We ran MACE-MPA-0 (machine-learned potential) on ordered Cd₀.₅Hg₀.₅S (P-4m2) (uniaxial strain ε = -2% along [110]) (remark: without LO-TO splitting) and found that its ω_max(Γ) is 258 cm^-1. When SnPbSi (P3m1) is calculated with PET-MAD-S 1.6 (machine-learned potential) (remark: without LO-TO splitting), the ω_max(Γ) is 336 cm^-1. We ran PET-MAD-S 1.6 (machine-learned potential) on ordered Na₀.₈Li₀.₂F (I4/mmm) (remark: without LO-TO splitting) and found that its ω_max(Γ) is 476 cm^-1. We ran DFT (PBE) on cubic SrTiO3 (Pm-3m) (+1% uniaxial strain along [001]) (remark: without LO-TO splitting) and found that its ω_max(Γ) is 511 cm^-1. As measured, unstrained SrTiO3 (cubic perovskite, Pm-3m) has a highest zone-centre phonon of 544 cm⁻¹ (single crystal, 300 K, infrared ellipsometry).